Benchmark for CeVO3 (Pm-3m)

Lattice constant a. Calculations give 3.811 Å with PBEsol. Experiment gives 3.9 Å (diffraction).

Volume. Calculations give 11.07 Å³/atom with PBEsol, 12.11 Å³/atom with MACE-MPA-0 (machine-learned potential) and 12.18 Å³/atom with PET-OMat-S (machine-learned potential). Experiment gives 11.86 Å³/atom (diffraction).